Simulation summary

HfGeO<sub>4</sub> [#12] by PBEsol -> cell volume per atom 12.7 Å³/atom [expt.: HfGeO4 (I41/a): volume = 10.34 Å³/atom (diffraction)]
Mg<sub>6</sub>CuGa<sub>2</sub> [#189] by HISS -> cell volume per atom 19.3 Å³/atom
Pd<sub>5</sub>InSb [#123] by PET-OMAD-S (machine-learned potential) -> cell volume per atom 16.9 Å³/atom
AgAuSrO<sub>2</sub> [#15] by PBEsol -> cell volume per atom 17.3 Å³/atom
Pt<sub>2</sub>Si<sub>3</sub> [#194], +3% biaxial strain parallel to (10-10) by r²SCAN -> cell volume per atom 16.4 Å³/atom
MnFe5Ga4 [P4/mmm] by HSE06 (remark: doubtful: the cell isn't fully relaxed) -> cell volume per atom 14.1 Å³/atom
Zr<sub>8</sub>Zn<sub>4</sub>InGa<sub>3</sub> [#71], -1.5% biaxial strain parallel to (010) by PET-OMAD-S (machine-learned potential) -> cell volume per atom 18.1 Å³/atom
Zr3Pd2NiAl3 [P-62m] by PBEsol -> cell volume per atom 16.8 Å³/atom
NaBa<sub>2</sub>Fe<sub>2</sub>N<sub>3</sub> [#15] by PET-OMat-S (machine-learned potential) -> cell volume per atom 18.3 Å³/atom
Ti<sub>2</sub>BiSb<sub>3</sub> [#42] by PBEsol -> cell volume per atom 21.6 Å³/atom
KYbBr3 [Pm-3m], +0.75% biaxial strain in the (111) plane by GAM -> cell volume per atom 37.6 Å³/atom
ZrPdAuIn [#216] by HSEsol -> cell volume per atom 18.1 Å³/atom
HfAlN [#129] by LDA -> cell volume per atom 13.0 Å³/atom
Cd2InTaO6 [R3] by PET-OMat-S (machine-learned potential) -> cell volume per atom 13.0 Å³/atom
In<sub>3</sub>Al<sub>5</sub>As<sub>3</sub>Sb<sub>5</sub> [#160] by r²SCAN -> cell volume per atom 29.0 Å³/atom
SO<sub>2</sub> [#41], uniaxially strained by +1.6% along [100] by HSE06+D3 (remark: doubtful: two programs disagree under rev-vdW-DF2) -> cell volume per atom 19.1 Å³/atom [expt.: unstrained SO2 (Aea2): volume = 18.45 Å³/atom (143 K, diffraction)]
C<sub>8</sub>H<sub>10</sub>N<sub>2</sub> [#14], at 6 GPa by PET-MAD-S 1.6+D3(BJ) (machine-learned potential) -> cell volume per atom 6.9 Å³/atom [expt.: C8H10N2 (P21/c) at ambient pressure: volume = 9.35 Å³/atom (295 K, diffraction)]
Ga<sub>2</sub>Sc<sub>2</sub>Se<sub>3</sub>Te<sub>3</sub> [#10] by rVV10 -> cell volume per atom 27.4 Å³/atom
Ta<sub>5</sub>MoSi<sub>4</sub> [#83] by optPBE-vdW -> cell volume per atom 15.8 Å³/atom
Nb<sub>2</sub>Pd<sub>4</sub>InGa [#47] by HSE06 -> cell volume per atom 16.0 Å³/atom
In2Au4BiSb [Amm2], -0.8% uniaxial strain along [010] by r²SCAN -> cell volume per atom 22.4 Å³/atom
SnGe5Pb2 [Pmm2] by PET-OMat-S (machine-learned potential) -> cell volume per atom 30.0 Å³/atom
Pb4BiSbBr2 [Imma] by PBEsol -> cell volume per atom 32.6 Å³/atom
ZrIr<sub>6</sub>Al [#123], uniaxially strained by +2% along [001] by HSE06 -> cell volume per atom 14.7 Å³/atom